{"formula": "double perovskite NaBa2ReO6", "xc": "G₀W₀@r2SCAN", "theoretical band gap by G0W0 [eV]": 3.83}
{"formula": "InAsS4", "sg": "I-4", "xc": "G₀W₀@r2SCAN", "theoretical band gap by G0W0 [eV]": 3.44}
{"formula": "Cs3Te2S", "sg": "C2/m", "xc": "G₀W₀@r2SCAN", "theoretical band gap by G0W0 [eV]": 2.48}
{"formula": "ZnC4N2H14Cl4", "sg": "P2_1/c", "xc": "G₀W₀@r2SCAN", "theoretical band gap by G0W0 [eV]": 6.80}
{"formula": "SiAs4Te7", "sg": "P-3m1", "xc": "G₀W₀@r2SCAN", "theoretical band gap by G0W0 [eV]": 0.34}
{"formula": "Hg3(BO3)2", "sg": "R-3c", "case": "atoms: as cut", "xc": "G₀W₀@r2SCAN", "theoretical band gap by G0W0 [eV]": 4.60}
{"formula": "CdAlSbTe", "sg": "R3m", "case": "against: CdTe", "xc": "G₀W₀@r2SCAN", "theoretical band gap by G0W0 [eV]": 2.00}
{"formula": "AuIrSe4", "sg": "P2/m", "xc": "G₀W₀@r2SCAN", "theoretical band gap by G0W0 [eV]": 0.56}
{"formula": "InAsS3", "sg": "Cmc2_1", "xc": "G₀W₀@r2SCAN", "theoretical band gap by G0W0 [eV]": 1.54}
{"formula": "Zr3N4", "sg": "Pnma", "experimental value": "band gap 1.8 eV (optical absorption)", "xc": "G0W0 for the filled bands (from r2SCAN, with r2SCAN's spin-orbit coupling)", "theoretical band gap by G0W0 [eV]": 1.94, "width of the top group of valence bands by G0W0 [eV]": 5.58, "theoretical excess of G0W0's gap over the width of the top valence bands [eV]": -3.64}
{"formula": "BiCd4O(BO3)3", "sg": "Cm", "xc": "G₀W₀@r2SCAN", "theoretical band gap by G0W0 [eV]": 4.04}
{"formula": "ordered Cd0.25Zn0.75Se", "sg": "P-43m", "experimental value": "Cd0.25Zn0.75Se (alloy, F-43m): band gap 2.46 eV (film, 15 K, photoluminescence)", "xc": "G₀W₀@r2SCAN", "theoretical band gap by G0W0 [eV]": 2.42}
{"formula": "MgBe2Te3", "sg": "Cmc2_1", "xc": "G₀W₀@r2SCAN", "theoretical band gap by G0W0 [eV]": 3.74}
{"formula": "HgCd3Se4", "sg": "P-43m", "xc": "G₀W₀@r2SCAN", "theoretical band gap by G0W0 [eV]": 1.14}
{"formula": "AsSe2S", "sg": "P1", "xc": "G₀W₀@r2SCAN", "theoretical band gap by G0W0 [eV]": 1.03}
{"formula": "Y3Si6N11", "sg": "P4bm", "xc": "G₀W₀@r2SCAN", "theoretical band gap by G0W0 [eV]": 4.80}
{"formula": "LaWBO6", "sg": "P2_1", "case": "atoms: as cut", "xc": "G₀W₀@r2SCAN", "theoretical band gap by G0W0 [eV]": 6.31}
{"formula": "NaGaTe2", "sg": "I4/mcm", "xc": "G₀W₀@r2SCAN", "theoretical band gap by G0W0 [eV]": 1.26}
{"formula": "Ga2Sn2O7", "sg": "P21/c", "xc": "G₀W₀@r2SCAN", "theoretical band gap by G0W0 [eV]": 3.88}
{"formula": "barite-type BaSeO4", "case": "atoms: as cut", "xc": "G₀W₀@r2SCAN", "theoretical band gap by G0W0 [eV]": 7.50}
{"formula": "Li2CdSiSe4", "sg": "I-42m", "xc": "G₀W₀@r2SCAN", "theoretical band gap by G0W0 [eV]": 3.56}
{"formula": "ilmenite-type ZnTiO3", "sg": "R-3", "experimental value": "band gap 3.06 eV", "xc": "G₀W₀@r2SCAN", "theoretical band gap by G0W0 [eV]": 5.04}
{"formula": "diopside (CaMgSi2O6)", "sg": "C2/c", "xc": "G₀W₀@r2SCAN", "theoretical band gap by G0W0 [eV]": 8.52}
{"formula": "orthorhombic SrBi2Ta2O9", "sg": "Cmc2_1", "case": "against: CdTe", "experimental value": "band gap 3.94 eV (photoconductivity)", "xc": "G₀W₀@r2SCAN", "theoretical band gap by G0W0 [eV]": 4.13}
{"formula": "pyrochlore Nd2Pt2O7", "xc": "G₀W₀@r2SCAN", "remark": "4f levels left out", "theoretical band gap by G0W0 [eV]": 2.66}
{"formula": "LaSF", "sg": "P4/nmm", "case": "atoms: as cut", "experimental value": "optical gap 3.0 eV (tetragonal, PbFCl type, diffuse reflectance)", "xc": "G₀W₀@r2SCAN", "theoretical band gap by G0W0 [eV]": 3.03}
{"formula": "orthorhombic Ba2SiO4", "sg": "Pnma", "xc": "G₀W₀@r2SCAN", "theoretical band gap by G0W0 [eV]": 7.48}
{"formula": "GaAlO3", "sg": "R32", "experimental value": "GaAlO3 (alloy, R-3c): band gap 6.45 eV (film, XPS energy-loss onset)", "xc": "G₀W₀@r2SCAN", "theoretical band gap by G0W0 [eV]": 7.14}
{"formula": "Pb3GeO5", "sg": "P2_1", "xc": "G₀W₀@r2SCAN", "theoretical band gap by G0W0 [eV]": 3.81}
{"formula": "Zn(NO3)2·2H2O", "sg": "P2_1/c", "xc": "G₀W₀@r2SCAN", "theoretical band gap by G0W0 [eV]": 7.44}
{"formula": "Al2CS", "sg": "I-42d", "xc": "G₀W₀@r2SCAN", "theoretical band gap by G0W0 [eV]": 2.96}
{"formula": "HfSnTe4", "sg": "Cmc2_1", "case": "against: InP", "xc": "G₀W₀@r2SCAN", "theoretical band gap by G0W0 [eV]": 0.70}